Computed values

At the r²SCAN level, ZrNbCN (space group P4mm) (under uniaxial strain of +3% in the [001] direction, other dimensions fixed) shows a theoretical band gap of 0.0 eV.
According to LDA, LaScN2 (space group P4/mmm) (in the unit cell of LaLuN2) (remark: doubtful: differences from other cells or methods may come from unequal k-meshes, smearings or other settings) has a lowest optical phonon at the zone centre (negative if imaginary) of -476.9 cm⁻¹.
According to PBEsol, a 2D form of WSSe (in the unit cell of TiSSe) (remark: doubtful) has an electron affinity of 4.7 eV.
According to PBEsol, SrAl2ZrO6 (space group I-42m) has a lattice constant a of 5.192 Å, a lattice constant c of 7.498 Å, a density of 5.402 g/cm³, a mean distance to the nearest neighbour of 1.978 Å, a shortest distance from Al to its first shell of neighbours of 1.874 Å and a longest distance from Al to its first shell of neighbours of 1.914 Å.
According to r²SCAN, KInF4 (space group I-4m2) has a formation energy of -2.7 eV per atom.
At the HSE06@PBE level, SrPbZr2O6 (space group Pmm2) shows a theoretical band gap of 4.7 eV.
At the PBE+rVV10L level, Ba2Au3Sb3O8 (space group R32) (pressure: 7.5 GPa) shows a theoretical band gap of 0.0 eV.
According to CHGNet 0.3.0 (machine-learned potential), KCdI3 (space group Pm-3m) has a lowest optical phonon at the zone centre (negative if imaginary) of -41.31 cm⁻¹.
At the PET-OMAD-S (machine-learned potential) level, Mo4SeS (space group P3m1) (remark: doubtful: it includes the strain energy of another functional's geometry) shows a formation energy of 0.1 eV per atom.
According to PBE, AlBiO4 (space group P3121) has a density of 4.982 g/cm³, a mean distance to the nearest neighbour of 1.819 Å, a lattice constant a of 5.300 Å, a lattice constant c of 12.33 Å and a mean distance from the Bi site to its 4 nearest neighbours of 2.017 Å.
According to WC, CoNiGeSi (space group Pmm2) (uniaxially strained by +1.6% along [001]) has a density of states within about 0.2 eV of the Fermi level of 0.522 states/eV per atom and a mean Fermi velocity of 3.126 10⁵ m/s.
According to r²SCAN, Ga2PAs (space group P3m1) (biaxially strained by +3% in the (0001) plane) has a volume of 22 Å³ per atom.
According to LAK, PtNiRu2 (space group C2/m) (remark: doubtful: it includes the strain energy of another functional's geometry) has a formation energy of 0.2 eV per atom.
According to PBE, AuAlMo2O8 (space group P2) has a volume of 11 Å³ per atom.
According to LDA, a 2D form of WMoS3Se (+1.6% in-plane uniaxial strain perpendicular to the shortest lattice vector, other dimensions fixed) (remark: doubtful) has an ionization potential of 6.1 eV.
According to PBEsol, L10 FePd (space group P4/mmm) has a density of states within about 0.2 eV of the Fermi level of 0.626 states/eV per atom, a spin polarisation near the Fermi level of -57.01 %, a shear modulus (Hill average) of 91.73 GPa, a Young's modulus (Hill average) of 238.1 GPa, a largest spin moment on one atom of 2.904 μB and an energy relative to the CuPt type structure of -77.28 meV/atom. When it is measured, the ordered moment is 3.01 μB (for Fe, extrapolated from room temperature to 0 K, by neutron diffraction).
According to PET-OMat-S (machine-learned potential), Hf2Zr5N7 (space group C2/m) (biaxially strained by +1.2% in the (010) plane) has an energy relative to the unstrained cell of 4.423 meV/atom and a mean in-plane stress, positive in tension of 4.948 GPa.
According to PBEsol, Sn4Ge3Si5 (space group Cm) (at 4 GPa) has a longest distance from Si to its first shell of neighbours of 2.589 Å and a change in volume of -5.730 %.
According to PET-OMat-S (machine-learned potential), Rb2AuInBr6 (space group Fm-3m) has a volume of 34 Å³ per atom.
At the MACE-MPA-0 (machine-learned potential) level, Ni6SbS2 (space group I4mm) shows a lowest optical phonon at the zone centre (negative if imaginary) of 28.87 cm⁻¹.
At the r2SCAN+rVV10 level, CaPd5 (space group P6/mmm) shows a theoretical band gap of 0.0 eV.
At the PBE level, B2 MgSc (space group Pm-3m) (started as CsCl type) shows a density of states within about 0.4 eV of the Fermi level of 1.083 states/eV per atom and an energy relative to the CuPt type structure of -49.89 meV/atom.
At the PBEsol level, YB12 (space group Fm-3m) shows a density of 3.502 g/cm³, a mean distance to the nearest neighbour of 1.794 Å, a lattice constant a of 7.457 Å and a mean distance from the Y site to its 24 nearest neighbours of 2.772 Å. Experiment gives it a density of 3.444 g/cm³ (UB12 type) and a = 7.5 Å (cubic D2f).
At the PBE level, Na2AgCuO4 (space group Amm2) (biaxially strained by +0.5% in the (100) plane) shows a volume of 15 Å³ per atom.
According to LDA, TaW2MoTe8 (space group Pmm2) (remark: doubtful: it includes the strain energy of another functional's geometry) has a formation energy of -0.2 eV per atom.
According to PBEsol, VCoSi (space group F-43m) has an elastic constant C44 of 118.2 GPa.
At the SevenNet-0 (machine-learned potential) level, Sr2TiNbO6 (space group P4/mmm) shows an elastic constant C44 of 67.22 GPa.
At the PBE level, Ru2IrNi (space group Pmm2) (+1% uniaxial strain along [100]) shows a density of states within about 0.2 eV of the Fermi level of 1.259 states/eV per atom, a mean Fermi velocity of 2.982 10⁵ m/s, an energy relative to the unstrained cell of 1.273 meV/atom and a uniaxial stress, positive in tension of 3.527 GPa.
At the MACE-MPA-0+D3(BJ) (machine-learned potential) level, GaAl3O6 (space group R-3) (biaxially strained by +1% in the (0001) plane) shows a volume of 10 Å³ per atom.
According to PET-OMat-S (machine-learned potential), Hf2WTiO8 (space group Cmm2) (uniaxially strained by -2.4% along [001]) has an energy relative to the unstrained cell of 6.708 meV/atom and a uniaxial stress, positive in tension of -7.339 GPa.
According to PBEsol, LiPdAl2 (space group Fm-3m) has a lattice constant a of 6.046 Å, a density of 5.029 g/cm³ and a mean distance to the nearest neighbour of 2.618 Å. When LiPdAl2 (Fm-3m) is measured, a = 6.046 Å (diffraction).
At the PBE level, PtSi (platinum silicide) (space group Pm-3m) shows a volume of 15 Å³ per atom. As measured, PtSi (Pnma) has a volume of 14.95 Å³/atom (diffraction).